Calculated properties

- Rh3Zn5 [Cmmm, orthorhombic]: DFT (LDA) electronic density of states near the Fermi level (within about 0.2 eV) 0.303 states/eV per atom
- AlO4V [F-43m, cubic]: DFT-HSE06 lowest q = 0 optical phonon frequency ν_opt (minus sign if imaginary) 24.65 cm^-1
- GaLi2Mg [Fm-3m, cubic]: DFT (LDA) electronic density of states near the Fermi level (within about 0.2 eV) 0.291 states/eV per atom, mean Fermi velocity ⟨v_F⟩ 9.556 10⁵ m/s
- CuCd [Pnma]: SevenNet-0 (machine-learned potential) lowest q = 0 optical phonon frequency ν_opt (minus sign if imaginary) 48.89 cm^-1
- TaWSiC3 [P3m1]: HISS electronic density of states near the Fermi level (within about 0.2 eV) 0.232 states/eV per atom
- TaV2W3 [Amm2, orthorhombic]: DFT-HSE06 ΔE_f -0.05 eV/atom
- GaLaTe2 [Pmc21, orthorhombic]: DFT-r2SCAN conduction-band effective mass 0.67 m_e
- ordered Ta0.5Nb0.5Ga [Pm, monoclinic]: r2SCAN+SOC electronic density of states near the Fermi level (within about 0.4 eV) 0.255 states/eV per atom, NbGa–TaGa mixing energy (Cmcm endmembers as reference) 0.734 meV atom⁻¹
- AuZn3Zr4 [P4/mmm, tetragonal]: AM05 electronic density of states near the Fermi level (within about 0.2 eV) 0.654 states/eV per atom
- Al2Ga2Sb3P [Cmm2]: DFT-PBEsol bulk modulus 59 GPa
- Bi2O4Sr [C2/m, monoclinic], -1.5% biaxial strain in the (100) plane: PET-OMAD-S+D3(BJ) (machine-learned potential) volume 16.2 Å^3/atom
- Pb4S3Se2Sr [Immm, orthorhombic]: DFT-PBEsol calculated band-gap energy 0.79 eV
- CIN [R3m]: DFT (LDA) lowest q = 0 optical phonon frequency ν_opt (minus sign if imaginary) 165.1 cm^-1
- Al4CuPtY2 [Amm2, orthorhombic], on the lattice of Sc2PtCuAl4: DFT-PBEsol calculated band-gap energy 0.00 eV
- GaPt2SrTi [I-4m2, tetragonal], -1.5% biaxial strain in the (001) plane, other dimensions held: DFT-HSE06 (remark: without LO-TO splitting) highest optical phonon frequency at Γ 247 cm^-1
- Mo3HfCN3 [P4mm]: MS1 electronic density of states near the Fermi level (within about 0.2 eV) 0.469 states/eV per atom
- OSn [P213, cubic]: DFT-r2SCAN lattice parameter a 5.258 Å, density 6.154 g/cc, ⟨d_NN⟩ 2.150 Å; vs expt.: OSn (cubic or tetragonal): density 6.446 g/cm³
- Mg2SnSiAs4 [I-4]: BEEF-vdW bulk modulus 51 GPa
- Hf4InB2P [P-6m2]: DFT-PBEsol electron-phonon resistivity at 300 K 47.9 μΩ·cm
- ordered In0.25Al0.75P0.75Sb0.25 [Pmm2, orthorhombic], -3% biaxial strain in the (001) plane: DFT-r2SCAN (remark: without LO-TO splitting) highest optical phonon frequency at Γ 452 cm^-1
- BeCd6S7 [R3m, rhombohedral]: DFT-r2SCAN conduction-band effective mass 0.18 m_e
- MnNb2V [Fm-3m, cubic]: DFT-PBEsol electronic density of states near the Fermi level (within about 0.2 eV) 1.038 states/eV per atom, mean Fermi velocity ⟨v_F⟩ 4.381 10⁵ m/s, G_H 53.98 GPa, Young's modulus E in the Hill approximation 149.3 GPa, second-order elastic constant C11 348.7 GPa, second-order elastic constant C12 144.3 GPa
- spinel MgO4Ti2, +3% biaxial strain in the (110) plane: DFT (LDA) electronic density of states near the Fermi level (within about 0.4 eV) 0.608 states/eV per atom, total energy per atom referenced to zero strain 15.86 meV atom⁻¹, mean in-plane stress σ_∥ (positive = tensile) 8.024 GPa
- P2ScTi [I41/amd, tetragonal]: PET-OMAD-S (machine-learned potential) ΔE_f -1.35 eV/atom
- Mg2Si [P-62m, hexagonal]: vdW-DF2 ΔE_f -0.06 eV/atom; vs expt.: Mg2Si (Fm-3m): formation enthalpy -67 kJ/mol
- MnV3Se8 [P-3m1]: r2SCAN+rVV10 volume 20.6 Å^3/atom
- ordered Mg0.75Cd0.25B2 [P6/mmm, hexagonal]: BEEF-vdW electronic density of states near the Fermi level (within about 0.4 eV) 0.216 states/eV per atom, G_H 99.86 GPa, Young's modulus E in the Hill approximation 245.0 GPa, second-order elastic constant C11 407.7 GPa, second-order elastic constant C12 73.96 GPa, second-order elastic constant C13 37.78 GPa
- In2PbSn [I-4m2, tetragonal], -2% uniaxial strain along [010]: r2SCAN+rVV10 calculated band-gap energy 0.00 eV
- H2SeSr2 [I4/mmm, tetragonal], +2.25% shear strain between [110] and [001]: DFT-HSE06 calculated band-gap energy 3.13 eV
- Ba2O5W [Pnma, orthorhombic], +3.6% uniaxial strain along [100]: DFT-PBEsol total energy per atom referenced to zero strain 4.971 meV atom⁻¹, uniaxial stress (tension positive) 2.446 GPa
- Ca2LiOP [P4/mmm, tetragonal]: DFT-HSE06 calculated band-gap energy 1.25 eV
- Ti2MoPt [P4/mmm]: DFT-PBEsol electronic density of states near the Fermi level (within about 0.4 eV) 0.702 states/eV per atom, highest Γ-point phonon frequency of the simulation cell 324.5 cm^-1